rhombohedral CdZnIn₄O₈ (cadmium zinc indium oxide) (R3m, no. 160); Hartree-Fock; volume per atom: 13.2 Å³ per atom
Ba2ZnO3 (Immm); rigid-ion Morse (force field) (remark: doubtful: it relaxed to a cell whose proportions differ from the given one's by over 8%); volume per atom: 17.5 Å³ per atom [measured: Ba2ZnO3 (C2/c): volume = 17.36 Å³/atom (diffraction)]
trigonal intermetallic AuAg₄In (P3m1, no. 156); HSE06 hybrid DFT; volume per atom: 18.7 Å³ per atom
orthorhombic Ru₃Mn₃NbTa₂Ti₃ (Cmm2, no. 35); vdW-DF3-opt1; volume per atom: 14.1 Å³ per atom